First-principles data

formula & space group & functional & V/N [A^3/atom] & measured \\
\hline
Cr3C2 & Pnma & MACE-MPA-0 (machine-learned potential) & 9 & volume 8.98 Å³/atom (diffraction) \\